DFT results

(100) tetragonal MgMnP surface (P4/nmm), 9.3 Å thick film
functional: DFT (PBEsol)
surface energy σ: 1.49 J m⁻²

fcc Fe (Fm-3m), substitutional Zn dopant, 1-in-27 replacement
functional: DFT (PBEsol)
remark: doubtful
energy of substitution: 0.14 eV

skippenite (Bi2Se2Te) (R-3m), Li substituting for Bi, 1 in 14
functional: HSE06+D3(BJ)
computed largest spacing between adjacent energy levels near the Fermi level: 1.111 eV
experiment: undoped Bi2Se2Te (alloy, R-3m): band gap 0.25 eV (ARPES at 10-80 K)

cubic Ca6SiGeO2 (Fm-3m)
functional: BEEF-vdW
compression modulus: 56 GPa